Calculations on TiPdGe (Pnma) (at 20 GPa) with OFR2 yield a density of states within about 0.4 eV of the Fermi energy of 0.367 states/eV per atom.

With r²SCAN+SOC, we obtain for orthorhombic Co₂Si₃TiZr₂ (Cmc2₁) (+2% (001) biaxial strain, out-of-plane dimension fixed) a density of states within about 0.4 eV of the Fermi energy of 0.754 states/eV per atom.

Calculations on monoclinic HfS₈Ta₂V (P2/m) with r²SCAN+rVV10 yield a density of states within about 0.4 eV of the Fermi energy of 0.354 states/eV per atom, a spin polarisation in the vicinity of the Fermi level of 40.76 % and a largest local spin magnetic moment μ_spin of 1.676 μB.

Calculations on hexagonal Mo₃Ni₂O₈ (P6₃mc) (uniaxial strain ε = -1% along [0001]) with SOGGA (remark: doubtful: a label or description may not fit the structure that was computed) yield a density of states within about 0.4 eV of the Fermi energy of 0.408 states/eV per atom, a spin polarisation in the vicinity of the Fermi level of -37.66 % and a largest local spin magnetic moment μ_spin of 1.470 μB. In the lab, unstrained Mo3Ni2O8 (hexagonal, polar honeycomb M2Mo3O8 type, P63mc) shows an ordered moment of 1.47 μB (single crystal, for Ni, 2 K, single-crystal neutron diffraction).

Calculations on AcRuCoO6 (P312) with DFT-PBEsol yield a density of states within about 0.4 eV of the Fermi energy of 0.528 states/eV per atom, a spin polarisation in the vicinity of the Fermi level of 26.70 % and a largest local spin magnetic moment μ_spin of 1.245 μB.

Calculations on Ni2Ge3Si (Aem2) (at 4.5 GPa) with DFT-PBEsol yield a density of states within about 0.4 eV of the Fermi energy of 0.345 states/eV per atom.

With DFT (r2SCAN), we obtain for L12 Ga₃Sc a density of states within about 0.4 eV of the Fermi energy of 0.364 states/eV per atom and a maximum zone-centre vibrational frequency of the computational cell of 264.2 cm⁻¹.

With rMS-RPBEl, we obtain for orthorhombic In₃LaMgPt (Pmma) (-4.5% (001) biaxial strain, out-of-plane dimension fixed) a density of states within about 0.4 eV of the Fermi energy of 0.332 states/eV per atom.

Calculations on trigonal Cr₂Se₃ (P-31c) with DFT-PBEsol yield a density of states within about 0.4 eV of the Fermi energy of 0.364 states/eV per atom, a spin polarisation in the vicinity of the Fermi level of 71.46 % and a largest local spin magnetic moment μ_spin of 2.991 μB. Experiment gives Cr2Se3 (R-3) an ordered moment of 2.6 μB (for Cr, 6.5 K, quoted from the magnetic structure study of Adachi et al.).

With hybrid DFT (HSE06), we obtain for trigonal MoS₁₀Sn₄ (P-3m1) a density of states within about 0.4 eV of the Fermi energy of 0.098 states/eV per atom.

With DFT (r2SCAN), we obtain for trigonal In₆NP₃Sb₂ (P3m1) a density of states within about 0.4 eV of the Fermi energy of 0.090 states/eV per atom.

Calculations on monoclinic C₅W₃Zr₃ (Cm) (+2% (001) biaxial strain, out-of-plane dimension fixed) with rev-vdW-DF2 yield a density of states within about 0.4 eV of the Fermi energy of 0.392 states/eV per atom, a ΔE vs. the undeformed cell of 15.91 meV per atom and a mean in-plane normal stress in the tension-positive convention of 9.687 GPa.

Calculations on trigonal AgBPt (P-3m1) (uniaxial strain ε = -2% along [11-20]) with DFT-PBEsol (remark: doubtful: the cells may differ in a second way, such as a distortion that only some of them made, so their differences needn't come from the stated change) yield a density of states within about 0.4 eV of the Fermi energy of 0.375 states/eV per atom.

Calculations on monoclinic Ag₄Cu₂OSSn₂Te₆ (Cm) with DFT (r2SCAN) yield a density of states within about 0.4 eV of the Fermi energy of 0.400 states/eV per atom.

Calculations on monoclinic BiPd₈Sn₂ (C2/m) with DFT-PBEsol yield a density of states within about 0.4 eV of the Fermi energy of 0.472 states/eV per atom.

With DFT (LDA), we obtain for monoclinic Cu₄In₄Mg₃Pb₃ (C2/m) (ordered C2/m structure with 100% unlike-atom pairs) a density of states within about 0.4 eV of the Fermi energy of 0.350 states/eV per atom.

With HSE06+D3(BJ), we obtain for orthorhombic AsO₂ (Pmna) (at a pressure of 3 GPa) a density of states within about 0.4 eV of the Fermi energy of 0.009 states/eV per atom.

With DFT (r2SCAN), we obtain for cubic BaRhSi (P2₁3) ((110) in-plane biaxial strain of -3%) a density of states within about 0.4 eV of the Fermi energy of 0.627 states/eV per atom and a mean in-plane normal stress in the tension-positive convention of -2.315 GPa.

Calculations on G-phase Al₁₂Mn with OFR2 yield a density of states within about 0.4 eV of the Fermi energy of 0.290 states/eV per atom.

Calculations on trigonal Pt₅S₃Se₆Te (P3m1) ((0001) in-plane biaxial strain of +1.5%) with HSE06+D3(BJ) yield a density of states within about 0.4 eV of the Fermi energy of 0.200 states/eV per atom.

Calculations on tetragonal Br₂CrFGa (P4/mmm) (spin-polarized, FM) with DFT (LDA) yield a density of states within about 0.4 eV of the Fermi energy of 0.187 states/eV per atom, a spin polarisation in the vicinity of the Fermi level of 90.28 % and a largest local spin magnetic moment μ_spin of 3.106 μB.

With BEEF-vdW, we obtain for triclinic Nb₇Ta₄ (P-1) ((001) in-plane biaxial strain of -1%) a density of states within about 0.4 eV of the Fermi energy of 1.420 states/eV per atom.

Calculations on rhombohedral Cr₃Hf₂N₇Ti₂ (R3m) with vdW-DF yield a density of states within about 0.4 eV of the Fermi energy of 0.308 states/eV per atom, a spin polarisation in the vicinity of the Fermi level of -32.76 % and a largest local spin magnetic moment μ_spin of 2.229 μB.

Calculations on hexagonal AlCo₃U₂ (P6₃/mmc) with OFR2 yield a density of states within about 0.4 eV of the Fermi energy of 1.486 states/eV per atom.

Calculations on orthorhombic CoIr₃ (Imm2) (uud spin arrangement) with hybrid DFT (HSE06) yield a density of states within about 0.4 eV of the Fermi energy of 0.448 states/eV per atom, a spin polarisation in the vicinity of the Fermi level of -0.57 % and a largest local spin magnetic moment μ_spin of 2.407 μB.

Calculations on Mn7CuO8 (P4/mmm) with HISS (remark: not the ground state) yield a density of states within about 0.4 eV of the Fermi energy of 0.077 states/eV per atom, a spin polarisation in the vicinity of the Fermi level of 63.73 % and a largest local spin magnetic moment μ_spin of 4.473 μB.

Calculations on HfZrTi2Ni4Si4 (Cm) (+2.4% uniaxial strain along [100], other dimensions held) with v2-sregTM yield a density of states within about 0.4 eV of the Fermi energy of 0.673 states/eV per atom.

With DFT (r2SCAN), we obtain for rhombohedral Te₃Y₈ (R-3m) (at a pressure of 4 GPa) a density of states within about 0.4 eV of the Fermi energy of 0.998 states/eV per atom.

Calculations on orthorhombic Se₅Ta (Cmcm) ((100) in-plane biaxial strain of +1%) with rVV10 yield a density of states within about 0.4 eV of the Fermi energy of 0.399 states/eV per atom, a ΔE vs. the undeformed cell of 0.931 meV per atom and a mean in-plane normal stress in the tension-positive convention of 0.578 GPa.

With HISS, we obtain for HfZrV6Ge4 (Amm2) a density of states within about 0.4 eV of the Fermi energy of 0.275 states/eV per atom.

Calculations on trigonal Pt₃Se₆Te₂Zr (P3m1) with DFT (LDA) yield a density of states within about 0.4 eV of the Fermi energy of 0.319 states/eV per atom.

Calculations on hexagonal AsGa₂Sb (P-6m2) with BEEF-vdW yield a density of states within about 0.4 eV of the Fermi energy of 0.468 states/eV per atom.